r2SCAN50 gives TaMnIrAl in #216 (uniaxial [111] strain of +0.75%) a theoretical smallest direct gap of 3.985 eV, an energy relative to the unstrained cell of 1.144 meV/atom and a uniaxial stress, positive in tension of 3.619 GPa.
Measurements on CaO (Fm-3m) find a smallest direct gap of 7.08 eV (assigned to Γ though others put the least direct gap at X, at an unstated temperature). hybrid DFT (HSE06) predicts that rock-salt CaO in #225 has a theoretical smallest direct gap of 5.676 eV.
hybrid DFT (HSE06) predicts that PtSBr₂ in #11 (+2% equibiaxial strain in (100), other strain components zero) has a theoretical smallest direct gap of 2.253 eV.
hybrid DFT (HSE06) predicts that AlNbO₄ in #15 has a theoretical smallest direct gap of 4.564 eV.
RS-DDH predicts that Cs2AgBr in P4/mmm has a theoretical smallest direct gap of 2.354 eV.
DD-r2SCANH gives FrBa₂F₅ in #139 a theoretical smallest direct gap of 10.50 eV.
hybrid DFT (HSE06) predicts that Li₂TaBiO₆ in #146 has a theoretical smallest direct gap of 3.255 eV.
AM05 predicts that Ag₂HgBr₂I₂ in #1 (+1.5% equibiaxial strain in (010), other strain components zero) has a theoretical smallest direct gap of 1.431 eV.
hybrid DFT (HSE06) gives HgPbF₆ in #148 (fixed HgSnF₆ cell) a theoretical smallest direct gap of 3.108 eV.
Measurements on unstrained GeBi4Te7 (P-3m1) find a band gap of 0.22 eV (0 K, intrinsic conductivity against temperature). DD-r2SCANH predicts that GeBi4Te7 in P-3m1 (-1.6% uniaxial strain along [11-20]) has a theoretical smallest direct gap of 0.892 eV.
RS-DDH predicts that ordered Ba₀.₈Ca₀.₂Te in #139 (fixed Sr₄CaTe₅ cell) has a theoretical smallest direct gap of 2.149 eV.
hybrid DFT (HSE06) predicts that CuYTe₂ in #122 has a theoretical smallest direct gap of 2.233 eV.
In the lab, ZnS0.4Se0.6 (alloy, F-43m) shows a band gap of 2.83 eV (film, optical transmittance). r2SCAN50 predicts that ordered ZnS₀.₄Se₀.₆ in #44 (uniaxial [010] strain of -2.4%) has a theoretical smallest direct gap of 5.292 eV.
CAM-B3LYP predicts that Cd₂AsI in #122 has a theoretical smallest direct gap of 3.783 eV.
BEEF-vdW predicts that ZnAt₂ in #164 has a theoretical smallest direct gap of 1.405 eV.
hybrid DFT (HSE06) gives BeZnS₂ in #156 (uniaxial [11̄00] strain of -1%) a theoretical smallest direct gap of 4.312 eV.
HISS predicts that Sr₂CN₂F₂ in #164 (uniaxial [11̄00] strain of -1%) has a theoretical smallest direct gap of 5.597 eV, an energy relative to the unstrained cell of 0.386 meV/atom and a uniaxial stress, positive in tension of -0.740 GPa.
hybrid DFT (HSE06) predicts that CaS₃ in #41 (biaxial ε∥ = -1.5%, (001) plane) has a theoretical smallest direct gap of 1.940 eV.
vdW-DF-C09 gives MgS in #160 a theoretical smallest direct gap of 3.356 eV.
DFT (r2SCAN) gives In₃GaP₃As in #38 (biaxial ε∥ = +1%, (001) plane) a theoretical smallest direct gap of 0.775 eV.
DFT (r2SCAN) predicts that ScInSe₂ in #194 (+2% equibiaxial strain in (0001), other strain components zero) has a theoretical smallest direct gap of 1.071 eV.
hybrid DFT (HSE06) predicts that HfSnO₄ in #65 (biaxial ε∥ = -0.75%, (100) plane) has a theoretical smallest direct gap of 4.197 eV.
hybrid DFT (HSE06) predicts that CaPtF in #166 has a theoretical smallest direct gap of 1.088 eV.
DFT-PBEsol predicts that SiGe3O8 in P-4 has a theoretical smallest direct gap of 4.137 eV.
HISS gives SbNS₂Cl₆ in #71 (at p = 1 GPa) a theoretical smallest direct gap of 3.346 eV.
In experiments on unstrained InGaZnO4 (R-3m), the band gap is 3.27 eV (powder, optical gap). DFT (LDA) gives InGaZnO₄ in #160 (uniaxial [0001] strain of +2%) a theoretical smallest direct gap of 1.149 eV.
TASK gives AlIn₃N₂PAs in #1 (uniaxial [001] strain of -2%) a theoretical smallest direct gap of 1.196 eV.
hybrid DFT (HSE06) gives In₄Al₃P₄Sb₃ in #160 a theoretical smallest direct gap of 0.271 eV.
As measured, InSb (sphalerite, F-43m) has a band gap of 0.18 eV (at Γ). M06-2X gives InSb in #136 a theoretical smallest direct gap of 2.836 eV.
r2SCAN0 gives SnGeSi₄ in #119 (-2.25% equibiaxial strain in (001), other strain components zero) a theoretical smallest direct gap of 1.613 eV.
DFT (r2SCAN) predicts that K₂GeSeTe in #11 has a theoretical smallest direct gap of 1.362 eV.
r2SCANh predicts that SnSi₁₁ in #25 has a theoretical smallest direct gap of 0.930 eV.